Computed values

crystal; space group; case; experiment; theory; remark; result
C₄N₅S₃; P1̄; under 6 GPa; C4N5S3 (P-1) at ambient pressure: volume 13.91 Å³/atom (293 K, diffraction); LDA; -; volume 10.5 Å³/atom
TaBaNO₂; P4/mmm; -; -; r²SCAN; -; "directional harmonic mean hole mass ⟨1/mh*⟩⁻¹ 0.313 mₑ; polycrystalline shear modulus in the Voigt-Reuss-Hill approximation 136.8 GPa; Hill Young's modulus EH 335.6 GPa; C11 380.4 GPa; C12 110.3 GPa"
Pd₃W; Pm3̄n; constrained to the WNi₃ lattice; -; EAM (force field); -; "polycrystalline shear modulus in the Voigt-Reuss-Hill approximation 55.67 GPa; Hill Young's modulus EH 162.0 GPa; C11 928.4 GPa; C12 437.2 GPa; C44 5.85 GPa; polycrystalline Poisson's ratio ν (Hill average) 0.455"
Ir₂Ca₃Sr₂; C2/m; -; -; PET-OMat-S (machine-learned potential); -; "polycrystalline shear modulus in the Voigt-Reuss-Hill approximation 17.79 GPa; Hill Young's modulus EH 45.17 GPa; polycrystalline Poisson's ratio ν (Hill average) 0.269; polycrystalline longitudinal sound velocity 3.222 km/s; S-wave velocity of the polycrystalline material 1.810 km/s; Debye characteristic temperature from elastic data 193.6 K"
Pb₄SSeTe₂; P4/mmm; -; -; r²SCAN; -; "density 7.817 g/cc; average nearest-neighbor distance 3.134 Å; cell parameter a 4.473 Å; unit-cell edge length c 12.69 Å; average distance from the Pb site to its 6 nearest neighbors 3.166 Å"
C18Br6; Fdd2; at 4.5 GPa; -; r2SCAN+D3(BJ); -; lowest ω_opt(Γ) (< 0 if imaginary) 24.36 cm⁻¹
ScBiSn₂Se₂S₃; Cm; +1.2% biaxial strain parallel to (001); -; PBEsol; -; conduction-band effective mass 0.23 mₑ
Fe2PtAlC; P4/mmm; on the lattice of Fe2NiAlC; -; HSE06; -; calculated VBM–CBM gap 0.00 eV
Ni6HfGe4; P-6m2; -; -; PET-OMat-S (machine-learned potential); -; E_form -0.40 eV per atom
Nb₂Sn₂PtS₁₀; P3̄m1; under 4 GPa; -; PBEsol+DMFT; -; "max. long-lived d moment (PM state) 0.212 μ_B; max. d-shell μ_inst 1.683 μ_B; quasiparticle mass enhancement 1.158"
C₆Al₂Cl₁₀N₂S₄; P1̄; -; volume 22.63 Å³/atom (293 K, diffraction); rVV10; -; volume 21.6 Å³/atom
Ta₄Hf₃N₇; C2/m; -; -; r²SCAN; -; average distance from the Ta site to its 6 nearest neighbors 2.266 Å
B7Bi3As2Sb2; R3m; -; -; r²SCAN; -; volume 17.9 Å³/atom
Pd₂Co₃Fe₃; P4mm; under 12 GPa; -; PBEsol; -; "DOS near EF (about ±0.2 eV) 0.693 states/eV per atom; near-EF spin polarization -53.56 %; maximum local spin moment 2.779 μ_B"
LaTaO4; Cmc21; -; -; HSE06+BSE; doubtful; "binding energy E_bind of the lowest momentum-direct exciton 0.408 eV; 589 nm refractive index with excitonic contributions included 2.252"
BiNSe₂F₆; Cmmm; -; -; r2SCAN+D3(BJ); doubtful: two programs disagree under rev-vdW-DF2; volume 18.1 Å³/atom
Hf3Ta2N5; C2/m; -; -; r²SCAN; -; E_form -1.61 eV per atom
Li₆LuSe₈; Fm3̄m; -; -; PBEsol; -; "density 3.292 g/cc; average nearest-neighbor distance 2.542 Å; cell parameter a 11.96 Å; average distance from the Li site to its 4 nearest neighbors 2.522 Å"
AlInS₂; C2/m; -; -; PET-OMAD-S (machine-learned potential); doubtful: it includes the strain energy of another functional's geometry; relative total energy (I4/mcm phase taken as zero) 51.04 meV/atom
Zn2Al2S2Se3; P-3m1; -; -; r2SCAN+D3(BJ); -; "C33 56.30 GPa; C44 13.43 GPa; polycrystalline Poisson's ratio ν (Hill average) 0.267"
Mg₂Hg₄SeTe₅; Cm; -; -; revPBE0; -; calculated smallest direct gap 1.266 eV
Co₈TiNb₂Ta; P3m1; -; -; PBEsol; -; "C13 163.6 GPa; C33 431.8 GPa; C44 74.66 GPa; maximum local spin moment 0.642 μ_B; polycrystalline Poisson's ratio ν (Hill average) 0.316; polycrystalline longitudinal sound velocity 6.163 km/s"
Heusler NbCo2Al; Fm-3m; at 4 GPa; NbCo2Al (Fm-3m) at ambient pressure: saturation moment per atom 0.338 μB (at 4.2 or 5 K); r²SCAN; -; net magnetization 0.50 Bohr magnetons per atom
VCr₄Se₈; P3̄m1; -; -; PBEsol; -; "DOS near EF (about ±0.4 eV) 0.607 states/eV per atom; near-EF spin polarization 68.17 %; maximum local spin moment 2.616 μ_B"
HfZr3Se6Te2; P3m1; at 4.5 GPa; -; HSE06; -; calculated VBM–CBM gap 0.00 eV
SnNaAs; P6₃mc; -; -; PET-MAD-S 1.6 (machine-learned potential); -; "C44 19.65 GPa; polycrystalline Poisson's ratio ν (Hill average) 0.237; polycrystalline longitudinal sound velocity 3.698 km/s; S-wave velocity of the polycrystalline material 2.170 km/s; Debye characteristic temperature from elastic data 239.0 K"
C₆H₄ClNO₂; P1̄; under 3 GPa; C6H4ClNO2 (P-1): a = 3.741, b = 5.761, c = 14.737 Å (single crystal, 90 K, single-crystal X-ray diffraction, on the paper's own axes); HSE06+D3; -; "cell parameter a 3.525 Å; b-axis length 5.532 Å; unit-cell edge length c 14.14 Å; density 1.942 g/cc; average nearest-neighbor distance 1.194 Å; shortest center-to-vertex distance in the C coordination polyhedron 1.078 Å"
Co₂IrLu₃; P3̄m1; -; -; GAM; -; net magnetization 0.09 Bohr magnetons per atom
CH₃Cl; Cmc2₁; under 4.5 GPa; -; HSE06+D3; -; calculated smallest direct gap 7.596 eV
zinc-blende ZnSe; F-43m; -; volume 22.76 Å³/atom (diffraction); WC; -; volume 22.9 Å³/atom
HfTa3C3Si; R3m; -; -; HSE06; -; DOS near EF (about ±0.2 eV) 0.402 states/eV per atom
C₁₈H₁₄N₂S₄; P2₁/c; -0.5% biaxial strain parallel to (100); -; HSE06+D3(BJ); doubtful; directional harmonic mean hole mass ⟨1/mh*⟩⁻¹ 4.225 mₑ